Simulation summary

PBEsol gives ordered PbGe₀.₅Sn₀.₅ in P3m1 an atomic volume of 34.7 A^3/atom.
r2SCAN gives ZrCd₃ in P4/mmm a near-Fermi-level density of states (DOS, window half-width ≈ 0.2 eV) of 0.440 states/eV per atom, a mean carrier speed at the Fermi energy of 6.848 10⁵ m/s, an intraband plasma frequency ωp (isotropic average) of 5.468 eV, an ωp (basal plane) of 5.818 eV, a Drude plasma energy ħω_p along the c axis of 4.690 eV and a (ρλ)_avg over directions of 12.59 10⁻¹⁶ Ω m².
r2SCAN predicts that SiTe₂ in I4̄2d ([001] axis strained uniaxially by -1.6%) has an atomic volume of 34.6 A^3/atom.
HSE06+D3 predicts that GaCl in C2/m has a calculated lowest direct bandgap of 1.466 eV.
PET-OMat-S (machine-learned potential) gives Cu2CdSnSe2Te2 in Fmm2 an E_f of -0.29 eV per atom.
PBEsol gives CdGePAs in R3m a near-Fermi-level density of states (DOS, window half-width ≈ 0.2 eV) of 0.197 states/eV per atom, a mean carrier speed at the Fermi energy of 3.777 10⁵ m/s, a GH of 21.37 GPa, an E_VRH of 57.41 GPa, an elastic stiffness constant C11 of 91.13 GPa and an elastic stiffness constant C12 of 58.08 GPa.
PBEsol predicts that Cu₄RhW in F4̄3m has an intrinsic resistivity at 300 K of 65.6 μΩ cm.
PET-OMat-S (machine-learned potential) predicts that Ni₂SrSi in R3̄m has an elastic stiffness constant C44 of 14.69 GPa, a polycrystalline Poisson's ratio ν (Hill average) of 0.312, a polycrystalline longitudinal sound velocity of 4.767 km s⁻¹, a shear sound speed (polycrystalline) of 2.490 km s⁻¹ and an elastic Debye temperature θD of 313.4 K.
PBEsol predicts that MgScTiCSn in Pmmm (+2.25% strain along [010], no Poisson relaxation) (remark: without LO-TO splitting) has a highest Γ-point phonon frequency of 566 cm^-1.
r2SCAN gives Nb₂WC₃ in Cm a ⟨d⟩ from the Nb site to its 6 NNs of 2.262 Å.
r2SCAN+rVV10 gives orthorhombic tridymite (SiO2) in C2221 an atomic volume of 14.3 A^3/atom. Experiment gives it a volume of 15.08 Å³/atom (diffraction).
HSE06 gives Mg2La2Ag3AuAl2 in C2 a calculated band gap of 0.00 eV.
SevenNet-0 (machine-learned potential) gives GaZrSe in P4/nmm an E_f of -0.98 eV per atom.
HSE06 predicts that BiZrLaO₆ in P312 has a calculated band gap of 3.61 eV.
LDA gives ordered In₀.₅Al₀.₅Sb in R3m (biaxial ε∥ = +1.5%, (0001) plane) a ΔE vs. the undeformed cell of 4.626 meV/atom and a half-trace of the in-plane stress tensor (compression negative) of 1.534 GPa.
HSE06 predicts that Ti₃SiC in Pm3̄m (cell parameters taken from Ti₃GaC) has a lowest zone-center optical phonon frequency (negative if imaginary) of 41.18 cm^-1.